DFT results

Ba2CN2I2 (C2/m) was studied in GLLB-SC (remark: doubtful), where its effective mass of electrons equals 0.73 mₑ.
Within r²SCAN+D3(BJ), Mo2VC (#194) (lattice fixed to that of Ti2VC) is found to have a net magnetization of 0.22 μB per atom.
CoNiZn2 (P4/mmm) was studied in GGA-PBEsol, where its minimum optical phonon frequency ω_min at the Γ point (imaginary modes negative) equals 83.14 cm⁻¹, its phonon-limited in-plane resistivity ρ_ab at 300 K equals 4.994 μΩ cm, its 300 K lattice-scattering resistivity along c equals 7.230 μΩ cm, its λ_e-ph equals 0.077 and its conduction-electron mean free path at 300 K equals 24.11 nm.
Sr2IrGe (Amm2) was studied in GGA-PBEsol, where its electron-phonon resistivity at 300 K equals 37.6 μΩ cm.
Within r²SCAN+D4, Cs3KAuI2Cl (#6) is found to have a minimum optical phonon frequency ω_min at the Γ point (imaginary modes negative) of 21.52 cm⁻¹, an ε_∞ (isotropic average) of 2.844 and a static refractive index n(0) averaged over directions of 1.686.
Within optB88-vdW, KMg4Sb3 (#166) is found to have an enthalpy of formation of -0.54 eV/atom.
ordered In0.5Ga0.25Al0.25Sb0.25As0.5P0.25 (#8) was studied in GGA-PBEsol, where its volume equals 26.1 Å³/atom.
In2Al4P3As3 (#156) ((0001)-plane biaxial strain: +1%) was studied in HSE, where its minimum optical phonon frequency ω_min at the Γ point (imaginary modes negative) equals 39.16 cm⁻¹.
Within r²SCAN, Cs2SrF4 (I4/mmm) (-1% biaxial strain in the (001) plane) is found to have a calculated direct gap E_g,dir of 6.590 eV.
Na2CaPbBr6 (#146) was studied in GGA-PBEsol, where its G_Hill equals 7.29 GPa, its isotropic Young's modulus in the Voigt–Reuss–Hill (VRH) scheme equals 19.63 GPa, its C11 equals 29.83 GPa, its C12 equals 16.78 GPa and its C13 equals 17.34 GPa.
Within r²SCAN, HfTi2Ag3 (#123) (lattice fixed to that of HfTi2Zn3) is found to have an avg. NN distance r_NN of 2.728 Å and an average Ag-site bond length (14 nearest neighbors) of 2.933 Å.
Within vdW-DF3-opt1, BaMg3Se4 (#221) is found to have an incompressibility of 53 GPa.
SrZnCuGe2 (I-4m2) was studied in r²SCAN, where its crystal density equals 6.269 g cm⁻³, its avg. NN distance r_NN equals 2.678 Å, its length of lattice vector a equals 4.261 Å, its unit cell dimension c equals 10.56 Å and its average Zn-site bond length (4 nearest neighbors) equals 2.530 Å.
ordered MgS0.2Te0.8 (#119) was studied in r²SCAN, where its volume equals 31.1 Å³/atom.
Co2Al3 (P-3m1) was studied in HISS (remark: without LO-TO splitting), where its ω_max(Γ) equals 390 cm⁻¹.
Within GGA-PBEsol, MgAs2O6 (P-31m) (-1.6% uniaxial strain along [11-20]) is found to have a volume of 10.0 Å³/atom.
Within PET-OMat-S (machine-learned potential), Ga4AlSb4As (Imm2) is found to have a G_Hill of 30.13 GPa, an isotropic Young's modulus in the Voigt–Reuss–Hill (VRH) scheme of 74.54 GPa, an isotropic Poisson ratio (VRH) of 0.237, an empirically estimated Vickers hardness of 4.549 GPa, a longitudinal wave speed c_L in a polycrystal of 4.179 km/s and a polycrystalline transverse sound velocity of 2.453 km/s.
Within r²SCAN+rVV10, Ti5Cu (#65) is found to have a density of states within about 0.2 eV of the Fermi energy of 1.351 states/eV per atom.
Within GGA-PBEsol, Ru2Ni3Ag (#123) is found to have a minimum optical phonon frequency ω_min at the Γ point (imaginary modes negative) of 90.29 cm⁻¹.
Within DFT-LDA, ScZrSnN (#187) (lattice fixed to that of ScTiSnN) is found to have a density of states within about 0.2 eV of the Fermi energy of 0.315 states/eV per atom.
pyrite-type zinc peroxide was studied in DD-r²SCANH, where its calculated energy band gap equals 5.78 eV. Measurements on ZnO2 (Pa-3) find a band gap of 4.6 eV (nanostructure, optical absorption).
Na2ZnSnCl6 (#146) was studied in GGA-PBEsol, where its incompressibility equals 31 GPa.
Mg3Hf2ZrIr3In3 (#44) was studied in r²SCAN (remark: doubtful), where its effective mass of electrons equals 1.06 mₑ.
Within HSE, PdSn (P213) is found to have a calculated energy band gap of 0.00 eV. In experiments on PdSn (B31, Pnma), the band gap is 0 eV (a metal, no gap).